DFT results

Compound & Symmetry & System & lab value & Functional & V/N [Å³/atom] \\
\hline
Mg$_{2}$Sc$_{2}$Cu & No. 139 & - & - & SCAN+rVV10 & 20.4 \\
YNaS$_{2}$ & No. 10 & - & YNaS2 (R-3m): volume = 22.49 Å³/atom (302 K, diffraction) & GGA-PBEsol & 23.3 \\
LiRh$_{2}$In & No. 225 & - & - & PET-OMat-S (machine-learned potential) & 15.2 \\
BaCdSn & No. 186 & - & - & GGA-PBEsol & 31.0 \\
LiBa$_{4}$B$_{3}$N$_{6}$ & No. 229 & - & - & r2SCAN0 & 17.2 \\
SnZrI4Cl2 & P-1 & - & - & DFT-LDA & 32.1 \\
BaGaSi & Pmmm & - & - & optPBE-vdW & 27.3 \\
β-Ga2O3 & C2/m & -1.5% biaxial strain in the (010) plane & unstrained Ga2O3 (C2/m): volume = 10.44 Å³/atom (273 K, diffraction) & r2SCAN meta-GGA & 10.3 \\